Calculated properties

rVV10 gives C4H4I2ZnN2 (Imma) (1.5 GPa) an a-axis lattice constant of 7.242 Å, a unit-cell edge length b of 7.888 Å, a lattice constant c of 12.79 Å, a density of 3.629 g/cm3, a mean distance to the closest neighbouring atom of 1.483 Å and a minimum first-shell distance around C of 1.086 Å. HSE06 predicts that Na3InCl6 (R3) (2 GPa) has an a-axis lattice constant of 6.764 Å, a lattice constant c of 17.95 Å, a density of 2.777 g/cm3, a mean distance to the closest neighbouring atom of 2.567 Å, a minimum first-shell distance around In of 2.502 Å and a maximum distance from In to its first-shell neighbors of 2.531 Å. r²SCAN gives ordered Ta1.5Nb0.5O3 (P-1) an a-axis lattice constant of 6.715 Å, a unit-cell edge length b of 6.726 Å, a lattice constant c of 6.737 Å, a density of 8.878 g/cm3, a mean distance to the closest neighbouring atom of 2.022 Å and a minimum first-shell distance around Nb of 2.103 Å. PBEsol gives Gd2CuO4 (I4/mmm) an a-axis lattice constant of 3.858 Å, a lattice constant c of 11.78 Å, a density of 8.370 g/cm3, a mean distance to the closest neighbouring atom of 2.118 Å, a minimum first-shell distance around O of 1.929 Å and a maximum distance from O to its first-shell neighbors of 2.260 Å. As measured, it has a = 3.892, c = 11.878 Å (diffraction). r²SCAN predicts that ScInGaAlAs4 (Pm) has an a-axis lattice constant of 7.289 Å, a unit-cell edge length b of 4.137 Å, a lattice constant c of 7.294 Å, a density of 4.511 g/cm3, a mean distance to the closest neighbouring atom of 2.512 Å and a lattice parameter β (conventional cell) of 111.5 degrees. r²SCAN predicts that MoPt4Ni3 (I4/mmm) has an a-axis lattice constant of 3.838 Å, a lattice constant c of 14.74 Å, a density of 16.10 g/cm3, a mean distance to the closest neighbouring atom of 2.635 Å, a minimum first-shell distance around Pt of 2.623 Å and a maximum distance from Pt to its first-shell neighbors of 2.714 Å. r2SCAN+D3(BJ) gives C2I4O2Pt2 (C2/c) ((010) in-plane biaxial strain of +1.6%) an a-axis lattice constant of 10.83 Å, a unit-cell edge length b of 8.812 Å, a lattice constant c of 13.23 Å, a density of 5.403 g/cm3, a mean distance to the closest neighbouring atom of 1.879 Å and a minimum first-shell distance around O of 1.137 Å. PBEsol predicts that Mn2Cu9Sb (P4/mmm) (4.5 GPa) has an a-axis lattice constant of 3.728 Å, a lattice constant c of 10.67 Å, a density of 8.999 g/cm3, a mean distance to the closest neighbouring atom of 2.537 Å, a minimum first-shell distance around Mn of 2.512 Å and a maximum distance from Mn to its first-shell neighbors of 2.636 Å. HSE06 predicts that ordered Sn2HgS1.5Te1.5 (Pm) (3 GPa) has an a-axis lattice constant of 7.407 Å, a unit-cell edge length b of 4.293 Å, a lattice constant c of 10.80 Å, a density of 6.721 g/cm3, a mean distance to the closest neighbouring atom of 2.679 Å and a minimum first-shell distance around Hg of 2.473 Å. rVV10 gives C7H6ClNO4S (P-1) an a-axis lattice constant of 6.915 Å, a unit-cell edge length b of 8.121 Å, a lattice constant c of 8.636 Å, a density of 1.810 g/cm3, a mean distance to the closest neighbouring atom of 1.248 Å and a minimum first-shell distance around H of 1.088 Å. In the lab, it shows a = 6.975, b = 8.231, c = 8.789 Å (298 K, on the paper's own axes). r²SCAN gives B3Al5As3Sb5 (R3m) an a-axis lattice constant of 3.994 Å, a lattice constant c of 79.69 Å, a density of 4.528 g/cm3 and a mean distance to the closest neighbouring atom of 2.376 Å. HSE06 gives La2ZnPtO6 (C2/m) an a-axis lattice constant of 9.785 Å, a unit-cell edge length b of 5.547 Å, a lattice constant c of 5.666 Å, a density of 8.384 g/cm3, a mean distance to the closest neighbouring atom of 2.086 Å and a lattice parameter β (conventional cell) of 125.2 degrees. PBEsol predicts that CoNi5 (Amm2) has an a-axis lattice constant of 4.002 Å, a unit-cell edge length b of 2.447 Å, a lattice constant c of 12.76 Å, a density of 9.369 g/cm3 and a mean distance to the closest neighbouring atom of 2.441 Å. PBEsol predicts that Ag2CuAl2 (C2/m) has an a-axis lattice constant of 8.707 Å, a unit-cell edge length b of 3.794 Å, a lattice constant c of 6.243 Å, a density of 7.428 g/cm3, a mean distance to the closest neighbouring atom of 2.690 Å and a lattice parameter β (conventional cell) of 133.7 degrees. PBEsol gives Nb2Fe3Co (P63/mmc) an a-axis lattice constant of 4.682 Å, a lattice constant c of 7.808 Å, a density of 9.238 g/cm3, a mean distance to the closest neighbouring atom of 2.466 Å, a minimum first-shell distance around Co of 2.386 Å and a maximum distance from Co to its first-shell neighbors of 2.386 Å. HSE06 gives Mg2CrTaN4 (P2/m) (+0.75% uniaxial strain along [100]) an a-axis lattice constant of 5.237 Å, a unit-cell edge length b of 3.043 Å, a lattice constant c of 5.307 Å, a density of 7.008 g/cm3, a mean distance to the closest neighbouring atom of 2.118 Å and a minimum first-shell distance around Mg of 2.187 Å. r2SCAN+D3(BJ) gives Zr2SnTiTe8 (C2/m) ((001) in-plane biaxial strain of +1.5%) an a-axis lattice constant of 14.11 Å, a unit-cell edge length b of 8.156 Å, a lattice constant c of 8.180 Å, a density of 5.941 g/cm3, a mean distance to the closest neighbouring atom of 2.851 Å and a minimum first-shell distance around Ti of 2.794 Å. PBEsol predicts that LaMnPtGe2 (I-4m2) ((001) in-plane biaxial strain of -3%) has an a-axis lattice constant of 4.084 Å, a lattice constant c of 10.87 Å, a density of 9.788 g/cm3, a mean distance to the closest neighbouring atom of 2.619 Å, a minimum first-shell distance around Mn of 2.482 Å and a maximum distance from Mn to its first-shell neighbors of 2.482 Å. PBEsol gives FeCoSi (Pnma) ((010) in-plane biaxial strain of +1.2%) an a-axis lattice constant of 4.857 Å, a unit-cell edge length b of 3.684 Å, a lattice constant c of 7.119 Å, a density of 7.450 g/cm3, a mean distance to the closest neighbouring atom of 2.309 Å and a minimum first-shell distance around Co of 2.282 Å. When FeCoSi (Pnma) is measured, a = 4.942, b = 3.776, c = 7.172 Å (powder, Guinier X-ray diffraction, on the paper's own axes). r²SCAN predicts that NbVMo4 (P21/m) has an a-axis lattice constant of 2.733 Å, a unit-cell edge length b of 4.437 Å, a lattice constant c of 15.40 Å, a density of 9.385 g/cm3, a mean distance to the closest neighbouring atom of 2.670 Å and a lattice parameter β (conventional cell) of 90.14 degrees. r²SCAN predicts that Sr2Ni6Sn (C2/m) (ε_[100] = -1%, uniaxial) has an a-axis lattice constant of 9.452 Å, a unit-cell edge length b of 5.545 Å, a lattice constant c of 5.916 Å, a density of 7.139 g/cm3, a mean distance to the closest neighbouring atom of 2.519 Å and a minimum first-shell distance around Ni of 2.356 Å. rev-vdW-DF2 predicts that ordered Sn0.625Ge0.375O (P4mm) ((001) in-plane biaxial strain of +1.2%) has an a-axis lattice constant of 3.801 Å, a lattice constant c of 18.57 Å, a density of 5.813 g/cm3, a mean distance to the closest neighbouring atom of 2.177 Å, a minimum first-shell distance around Sn of 2.231 Å and a maximum distance from Sn to its first-shell neighbors of 2.241 Å. r²SCAN predicts that D022 Pd3In ((001) in-plane biaxial strain of -3%) has an a-axis lattice constant of 4.003 Å, a lattice constant c of 7.899 Å, a density of 11.39 g/cm3, a mean distance to the closest neighbouring atom of 2.812 Å, a minimum first-shell distance around Pd of 2.812 Å and a maximum distance from Pd to its first-shell neighbors of 2.830 Å. Experimentally, unstrained Pd3In (I4/mmm) has a = 4.1, c = 7.476 Å. r²SCAN predicts that In5GaP4Sb2 (Cm) ((001) in-plane biaxial strain of +0.8%) has an a-axis lattice constant of 16.03 Å, a unit-cell edge length b of 4.289 Å, a lattice constant c of 10.12 Å, a density of 5.022 g/cm3, a mean distance to the closest neighbouring atom of 2.552 Å and a minimum first-shell distance around Ga of 2.367 Å.